First-principles data

Q: What does WC give for cubic BaCl2 (uniaxial [001] strain of +1.5%)?
A: The hole effective mass (harmonic mean over directions) is 1.146 m_0.

Task: estimate the SevenNet-l3i5 (machine-learned potential) result for a freestanding sheet of PbTe (remark: without LO-TO splitting).
Answer: highest optical phonon frequency at Γ 118 cm-1

Task: estimate the DFT (PBE) result for CdMnTe2 (Cm) (-0.75% equibiaxial strain in (001)) (remark: doubtful).
Answer: hole effective mass (harmonic mean over directions) 0.301 m_0

Q: What does DFT (PBEsol) give for Ga5InAs6 (P3m1)?
A: The heat of formation is -0.28 eV/atom.

Experimentally, AlN (F-43m) has a highest zone-centre phonon of 646 cm⁻¹ (film, infrared spectroscopic ellipsometry).
Task: estimate the DFT (PBE) result for 3C-AlN (remark: without LO-TO splitting).
Answer: highest optical phonon frequency at Γ 643 cm-1

Task: estimate the DFT (PBE) result for Ga2Al5P2As5 (R3m) (uniaxial [1-100] strain of -3%).
Answer: hole effective mass (harmonic mean over directions) 0.208 m_0, E(ε) − E(0) 7.230 meV per atom and uniaxial stress σ (positive in tension) -3.327 GPa

When NbN (P63/mmc) is measured, the volume is 10.55 Å³/atom (diffraction).
Task: estimate the SevenNet-l3i5 (machine-learned potential) result for delta′-NbN (P63/mmc) (started as P63/mmc (form 2)).
Answer: average volume per atom 11.0 A^3/atom

Task: estimate the DFT (PBEsol) result for ScTiC2 (R-3m) (under uniaxial strain of +2% in the [0001] direction, other dimensions fixed).
Answer: D(E) averaged from about 0.2 eV below to about 0.2 eV above E_F 0.433 states/eV per atom, mean Fermi velocity ⟨v_F⟩ 5.538 10⁵ m/s, E(ε) − E(0) 4.163 meV per atom and uniaxial stress σ (positive in tension) 6.845 GPa

Q: What does MACE-MPA-0+D3(BJ) (machine-learned potential) give for HfSnS2Se2 (P3m1) (at p = 2 GPa) (remark: without LO-TO splitting)?
A: The highest optical phonon frequency at Γ is 329 cm-1.

Q: What does DFT (PBE) give for Zn3Sn (I4/mmm)?
A: The D(E) averaged from about 0.2 eV below to about 0.2 eV above E_F is 0.393 states/eV per atom and the mean Fermi velocity ⟨v_F⟩ is 12.87 10⁵ m/s.

Task: estimate the CHGNet 0.3.0 (machine-learned potential) result for Ta3SnS6 (P63/mcm) (-1% equibiaxial strain in (0001)).
Answer: E(ε) − E(0) 1.736 meV per atom and mean in-plane stress σ_∥ (positive = tensile) -1.420 GPa

Q: What does DFT (PBEsol) give for ScPb2NbO6 (P4/mmm)?
A: The lowest optical phonon frequency at Γ (imaginary shown as negative) is -196.5 cm-1.

Task: estimate the PET-OMAD-S (machine-learned potential) result for NbMo3N4 (P-3m1).
Answer: average volume per atom 10.0 A^3/atom

Q: What does DFT (PBEsol) give for ErHgSn (F-43m)?
A: The heat of formation is -0.56 eV/atom.

Q: What does DFT (PBE) give for TaMoO4 (P21/c)?
A: The largest single-site spin moment (m_max) is 2.353 μ_B.

Q: What does PBE+U give for AgMgHBr2 (P2/m) (remark: doubtful)?
A: The electron band mass is 0.42 m_0.

Experimentally, Mg2Sn (Fm-3m) has a volume of 25.73 Å³/atom (diffraction).
Task: estimate the r2SCAN meta-GGA result for antifluorite Mg2Sn (Fm-3m).
Answer: average volume per atom 25.6 A^3/atom

Task: estimate the DFT (PBEsol) result for ZrSi4C5 (P3m1).
Answer: electron band mass 0.68 m_0

Task: estimate the MACE-MPA-0 (machine-learned potential) result for cubic Rb2S (-2% equibiaxial strain in (001)).
Answer: lowest optical phonon frequency at Γ (imaginary shown as negative) 75.12 cm-1

Task: estimate the r2SCAN meta-GGA result for In3P2As (Pmn21).
Answer: ρ 5.004 g/cm³, mean nearest-neighbour distance 2.569 Å, a 4.224 Å, unit-cell edge length b 12.68 Å and c 5.962 Å

Task: estimate the PBE+U result for Sr4TiCr6O16 (I-43m).
Answer: net spin moment 0.59 μB/atom

Task: estimate the PBE+D3(BJ) result for W4Se5Te3 (Cm) (uniaxial [001] strain of +0.75%).
Answer: a 27.08 Å, unit-cell edge length b 3.357 Å, c 5.844 Å, ρ 9.648 g/cm³, mean nearest-neighbour distance 2.583 Å and distance from tellurium to the closest atom in its first coordination shell 2.716 Å

Q: What does DFT-LDA give for La2ScTa (Pmm2)?
A: The D(E) averaged from about 0.2 eV below to about 0.2 eV above E_F is 1.288 states/eV per atom.

Q: What does HSE06@PBE give for MgAl2O4 (Imma)?
A: The theoretical min. direct gap is 6.584 eV.

Q: What does DFT (PBE) give for Hf2TiRuN4 (Pmmm)?
A: The average volume per atom is 10.8 A^3/atom.

Q: What does PET-OMAD-S (machine-learned potential) give for TeSe5 (C2) (+0.5% equibiaxial strain in (010))?
A: The average volume per atom is 25.4 A^3/atom.

Task: estimate the HSE06 hybrid DFT result for Pb2ZrSnO6 (Pmm2).
Answer: theoretical min. direct gap 3.715 eV

Task: estimate the r2SCAN meta-GGA result for HfSiC2 (P3m1) (remark: doubtful).
Answer: hole effective mass (harmonic mean over directions) 2.775 m_0

Task: estimate the PET-OMAD-S (machine-learned potential) result for HfSi5N8 (F-43m).
Answer: heat of formation -1.11 eV/atom

Q: What does DFT (PBEsol) give for GeSi2 (Imma)?
A: The bulk modulus K is 85 GPa.

When KNbO3 (Amm2) is measured, the formation enthalpy is -1336 kJ/mol (orthorhombic perovskite, powder, 298 K, oxide melt solution calorimetry with thermochemical cycle).
Q: What does DFT (PBEsol) give for KNbO3 (Amm2)?
A: The heat of formation is -2.65 eV/atom.

Task: estimate the SevenNet-l3i5 (machine-learned potential) result for Mg3Zn4O7 (R3m) (+2% equibiaxial strain in (11-20)).
Answer: E(ε) − E(0) 6.589 meV per atom and mean in-plane stress σ_∥ (positive = tensile) 4.273 GPa